When orthorhombic W$_{3}$Ge$_{2}$Si$_{4}$ (#42) (biaxial ε$_{∥}$ = +0.8%, (010) plane) is calculated with GGA-PBE, the theoretical bandgap energy is 0.0 eV.

When α-mercury(I) molybdate (#15) is calculated with r2SCAN+rVV10, the hole effective mass (harmonic mean over directions) is 0.558 mₑ.

We ran GGA-PBE on Fe6Co (C2/m) and found that its length of lattice vector a is 16.34 angstrom, its unit cell dimension b is 4.020 angstrom, its c-axis length is 2.462 angstrom, its mass per unit volume is 8.133 g/cm3, its ⟨d$_{NN}$⟩ is 2.455 angstrom and its conventional unit cell angle β is 95.75 degrees.

We ran GGA-PBEsol on FeSb (Cmcm) (+1% biaxial strain in the (001) plane) and found that its DOS within ~0.4 eV of E$_{F}$ is 0.842 states/eV per atom, its maximum site-projected spin moment is 1.500 μB, its strain energy per atom is 2.255 meV atom⁻¹ and its avg. in-plane stress (+ = tension) is 2.149 GPa.

Experiment gives unstrained SbAs (R3m) a band gap of 0 eV (metallic, no gap). We ran LDA on rhombohedral antimony arsenide (#160) (under +3% shear between [11$\bar{2}$0] and [0001]) and found that its theoretical bandgap energy is 0.0 eV.

We ran LDA on monoclinic Sn$_{2}$ZnGeO$_{4}$ (#8) and found that its theoretical lowest direct bandgap is 1.708 eV.

When orthorhombic Mg$_{3}$PAs (#25) (+3% equibiaxial strain in (001), other strain components zero) is calculated with GGA-PBEsol, the strain energy per atom is 15.37 meV atom⁻¹ and the avg. in-plane stress (+ = tension) is 3.405 GPa.

When Pb4SSeTe2 (C2, no. 5) is calculated with GGA-PBE, the E$_{f}$ is -0.5 eV/atom.

When hexagonal molybdenum monoarsenide (#194) is calculated with GGA-PBEsol, the DOS within ~0.2 eV of E$_{F}$ is 0.511 states/eV per atom.

When orthorhombic Ni$_{2}$GaBi intermetallic (#31) (uniaxially strained by +1.5% along [001]) is calculated with GGA-PBE, the volume is 16 Å³ per atom.

When monoclinic gallium aluminum oxide GaAlO$_{3}$ (#8) (uniaxially strained by +4.5% along [100]) is calculated with SevenNet-l3i5 (machine-learned potential), the strain energy per atom is 9.932 meV atom⁻¹ and the tension-positive uniaxial stress is 6.837 GPa.

We ran GGA-PBEsol on Pb2HfNbO6 (P4/mmm) (-0.5% uniaxial strain along [001]) and found that its average strain perpendicular to the loading direction is 0.125 %.

When tetragonal barium tin titanium oxide Ba$_{2}$SnTiO$_{6}$ (#123) (biaxial ε$_{∥}$ = -1%, (110) plane) is calculated with GGA-PBEsol (remark: doubtful), the effective mass of electrons is 0.65 mₑ.

We ran GGA-PBE on cubic zirconium cobalt carbide Zr$_{2}$Co$_{21}$C$_{6}$ (#225) and found that its E$_{f}$ is 0.0 eV/atom.

When Mn2CoNi (P4/mmm) is calculated with MEAM (force field) (remark: doubtful: it relaxed to a cell whose proportions differ from the given one's by over 8%), the volume is 11 Å³ per atom.

We ran GGA-PBEsol on Sc2InN3 (P-3m1) and found that its elastic tensor component C$_{33}$ is 384.9 GPa and its elastic tensor component C$_{44}$ is 102.6 GPa.